Simulation summary

formula  symmetry  case  method  remark  result  lab value
tetragonal AsClCuMg  I-4m2  -  PET-MAD-S 1.6 (machine-learned potential)  -  formation energy -0.57 eV/atom  -
tetragonal Cd3S2Te  I-4m2  -  r2SCAN+D3(BJ)  -  calculated smallest direct gap 1.033 eV  -
monoclinic Al6AsP4Sb  Pm  -  PET-MAD-S 1.6+D3(BJ) (machine-learned potential)  -  shear modulus (Hill average) 41.34 GPa; Young's modulus (Hill average) 104.3 GPa  -
orthorhombic Al5Nb3  Pmmm  -  DFT (PBEsol)  -  density of states within about 0.2 eV of the Fermi level 0.552 states/eV per atom; shear modulus (Hill average) 73.89 GPa; Young's modulus (Hill average) 188.8 GPa; Poisson's ratio (Hill average) 0.277; longitudinal speed of sound in a polycrystal 6.693 km/s; transverse speed of sound in a polycrystal 3.715 km/s  -
monoclinic PdPtSe4  P21/c  -  HSE06@PBE  -  calculated smallest direct gap 1.320 eV  -
orthorhombic GeHfSe8Zr2  Pmm2  -  DFT (PBE)  -  formation energy -0.92 eV/atom  -
tetragonal O6ReW  P4/mmm  +1.2% shear, axes [001] and [100]  SevenNet-l3i5 (machine-learned potential)  -  energy relative to the unstrained cell 0.359 meV/atom; shear stress 0.685 GPa  -
hexagonal zirconium monocarbide  P63mc  -  DFT (PBE)  -  calculated band gap 0.00 eV  -
hexagonal MoS4W  P-6m2  ε_biax = +1.5% in the (0001) plane  optB88-vdW  -  hole mass (harmonic mean over directions) 0.621 m_e  -
Mo2SSe3  -  2D sheet  GFN1-xTB (tight binding)  without LO-TO splitting  highest zone-center phonon 356 cm-1  -
cubic Al2CoCu  Fm-3m  -  DFT-LDA  -  volume 11.6 Å³/atom  -
monoclinic CSi4  C2/m  -  DFT (PBEsol)  -  shortest distance from C to its first shell of neighbours 1.891 Å; longest distance from C to its first shell of neighbours 1.999 Å  -
monoclinic As3Ga3In4Sb4  Cm  -  PET-OMat-S (machine-learned potential)  -  elastic Debye temperature 227.3 K  -
In3Ga2Al2As7  R3m  +0.5% biaxial strain in the (0001) plane  DFT (PBEsol)  -  lattice constant a 4.158 Å; lattice constant c 70.84 Å; density 4.990 g/cm³; mean distance to the nearest neighbour 2.501 Å; shortest distance from Ga to its first shell of neighbours 2.448 Å; longest distance from Ga to its first shell of neighbours 2.518 Å  -
cubic silver orthoarsenate  P-43n  -  rSCAN  doubtful  density of states within about 0.4 eV of the Fermi level 0.050 states/eV per atom  -
monoclinic S2Se2SnTa  C2/m  -  MACE-MPA-0 (machine-learned potential)  doubtful: it includes the strain energy of another functional's geometry  formation energy -0.62 eV/atom  -
L10 FeNi  -  uniaxially strained by -2% along [110]  DFT (PBEsol)  without LO-TO splitting  highest zone-center phonon 302 cm-1  -
trigonal palladium ditelluride  P-3m1  -  DFT-LDA  -  density of states within about 0.2 eV of the Fermi level 0.502 states/eV per atom  -
tetragonal Ba2O6SnTi  P4/mmm  ε_biax = +2% in the (001) plane  DFT (r2SCAN)  -  energy relative to the unstrained cell 9.903 meV/atom; mean in-plane stress, positive in tension 6.019 GPa  -
Sn3GeO8  P2  -1% uniaxial strain along [010]  DFT (PBEsol)  -  electron effective mass 0.18 m_e  -
orthorhombic HfSi2Zr  Pmmm  -  PET-OMAD-S (machine-learned potential)  -  formation energy -0.58 eV/atom  -
monoclinic Al2Mg3N4  C2/c  -  revTPSS  -  electron effective mass 0.26 m_e  -
tetragonal GeHfN2  P4/mmm  -  DFT (PBE)  -  density of states within about 0.4 eV of the Fermi level 0.280 states/eV per atom  -
monoclinic Mo4Se7Te  Pm  -  DFT-LDA  -  hole mass (harmonic mean over directions) 1.010 m_e  -
Ni2Si  Pnma  -  DFT (PBEsol)  -  density 7.581 g/cm³; mean distance to the nearest neighbour 2.301 Å; lattice constant a 4.916 Å; lattice constant b 3.700 Å; lattice constant c 7.008 Å; mean distance from the Ni site to its 13 nearest neighbours 2.521 Å  density 7.4 g/cm³ (300 K), a = 5.001, b = 3.727, c = 7.054 Å (powder, Guinier X-ray diffraction, on the paper's own axes)
hexagonal B6N5P  P-6m2  P = 8 GPa  r2SCAN+D3(BJ)  -  volume 8.9 Å³/atom  -
S3Se3Ti2  -  2D sheet, constrained to the Hf2Se3S3 lattice  PBE+SOC  doubtful  ionization potential 5.36 eV  -
orthorhombic HfN5Nb4  Immm  P = 5 GPa  DFT (PBE)  -  density of states within about 0.2 eV of the Fermi level 0.344 states/eV per atom  -
Co3O4  Fd-3m  -  DFT (PBEsol)  doubtful: it includes the strain energy of another functional's geometry  formation energy -1.04 eV/atom  formation enthalpy -878.6 kJ/mol (cubic, 298 K)
tetragonal tin monophosphide  -  -  DFT (PBE)  -  volume 22.7 Å³/atom  -
orthorhombic vanadium monoselenide  Cmcm  ε_biax = +1% in the (001) plane  MACE-MPA-0 (machine-learned potential)  doubtful: it relaxed to a cell whose proportions differ from the given one's by over 8%  volume 18.1 Å³/atom  unstrained VSe (P63/mmc): volume 16.59 Å³/atom (diffraction)
monoclinic GeNi3Si2  Pm  uniaxially strained by +1% along [001]  SevenNet-0 (machine-learned potential)  -  volume 12.3 Å³/atom  -